Calculated properties

PBE predicts that Sc2TaNbN4O2 (Amm2) has a cell volume per atom of 16.5 Å³ per atom.

PBEsol predicts that Cd<sub>2</sub>SSe (P3m1, #156) has a cell volume per atom of 26.3 Å³ per atom.

PBEsol predicts that CrMoO6 (Pmc21) has a cell volume per atom of 15.4 Å³ per atom.

rev-vdW-DF2 predicts that AlB2-type YB2 (P6/mmm) has a cell volume per atom of 12.0 Å³ per atom. Experimentally, YB2 (P6/mmm) has a volume of 12.12 Å³/atom (diffraction).

PBEsol gives rosiaite-type calcium metaantimonate a cell volume per atom of 13.3 Å³ per atom. Measurements on it find a volume of 13.27 Å³/atom (294 K, diffraction).

r²SCAN predicts that HgGa<sub>2</sub>Te<sub>4</sub> (mercury gallium telluride) (I-42m, #121) has a cell volume per atom of 32.4 Å³ per atom.

GFN1-xTB (tight binding) gives AlIn<sub>4</sub>P<sub>3</sub>As<sub>2</sub> (Cm, #8) a cell volume per atom of 25.6 Å³ per atom.

PBEsol gives Cu<sub>2</sub>Pt (I4/mmm, #139) a cell volume per atom of 12.5 Å³ per atom.

PBE+D3(BJ) gives Bi<sub>5</sub>SbTe<sub>9</sub> (Cm, #8) a cell volume per atom of 33.3 Å³ per atom.

PET-MAD-S 1.6 (machine-learned potential) predicts that NbTaP<sub>2</sub> (Imm2, #44) has a cell volume per atom of 15.9 Å³ per atom.

r²SCAN predicts that NbTa<sub>2</sub>TiC<sub>4</sub> (P-1, #2) has a cell volume per atom of 11.0 Å³ per atom.

PBEsol predicts that CuCo (P-6m2, #187) has a cell volume per atom of 10.9 Å³ per atom.

PET-OMat-S (machine-learned potential) predicts that Ti<sub>8</sub>CN<sub>3</sub> (Cmmm, #65) has a cell volume per atom of 12.6 Å³ per atom.

PBEsol gives Ag<sub>6</sub>LiKSe<sub>4</sub> (Cm, #8) a cell volume per atom of 22.4 Å³ per atom.

PW91 predicts that alpha-arsenic has a cell volume per atom of 22.5 Å³ per atom. Experimentally, As (R-3m) has a volume of 21.30 Å³/atom (4 K, diffraction).

rev-vdW-DF2 gives ZnCdAsPS<sub>6</sub> (P1, #1) a cell volume per atom of 21.7 Å³ per atom.

PBE gives Al<sub>2</sub>GaYO<sub>6</sub> (R3, #146) a cell volume per atom of 10.3 Å³ per atom.

rVV10 gives ordered AlIn0.5Ga0.5O3 (R3) a cell volume per atom of 10.1 Å³ per atom.

optB88-vdW predicts that Ni3PtGe2Si2 (Pm) has a cell volume per atom of 14.1 Å³ per atom.

r²SCAN gives SiGeN<sub>2</sub>O (P2<sub>1</sub>, #4) a cell volume per atom of 12.8 Å³ per atom.

SevenNet-0 (machine-learned potential) predicts that Pt<sub>3</sub>Sr<sub>2</sub>O<sub>8</sub> (R-3m, #166) has a cell volume per atom of 14.7 Å³ per atom.

PBE predicts that V<sub>2</sub>TiTaSi<sub>8</sub> (C222, #21) has a cell volume per atom of 13.6 Å³ per atom.

LDA predicts that 2H-TaS2 (P63/mmc) has a cell volume per atom of 17.8 Å³ per atom. Measurements on it find a volume of 19.18 Å³/atom (diffraction).

PET-OMAD-S (machine-learned potential) gives BiPbAg<sub>2</sub>Li<sub>4</sub> (R3m, #160) a cell volume per atom of 18.6 Å³ per atom.

PET-MAD-S 1.6 (machine-learned potential) predicts that BiSbTe (P3m1) has a cell volume per atom of 34.5 Å³ per atom.

PBE+D3(BJ) gives ordered Al0.5In0.25Ga0.25Te0.25Se0.75 (Cm) a cell volume per atom of 27.1 Å³ per atom.

r²SCAN predicts that Zr<sub>5</sub>Te<sub>4</sub> (I4/m, #87) has a cell volume per atom of 25.4 Å³ per atom. As measured, Zr5Te4 (I4/m) has a volume of 24.74 Å³/atom (293 K, diffraction).

PET-OMat-S (machine-learned potential) gives HfGeO4 (Cmmm) a cell volume per atom of 11.3 Å³ per atom. In the lab, HfGeO4 (I41/a) shows a volume of 10.34 Å³/atom (diffraction).

revPBE predicts that PtS2 (Pnnm) has a cell volume per atom of 18.7 Å³ per atom. In the lab, PtS2 (P-3m1) shows a volume of 18.26 Å³/atom (diffraction).

PBE predicts that NbTi<sub>2</sub>Ba<sub>3</sub>O<sub>9</sub> (P-3m1, #164) has a cell volume per atom of 13.5 Å³ per atom.

MACE-MPA-0 (machine-learned potential) predicts that GeTiO4 (Pmmm) has a cell volume per atom of 10.2 Å³ per atom.

PBEsol predicts that In2GaTe2Se (P3m1) has a cell volume per atom of 26.2 Å³ per atom.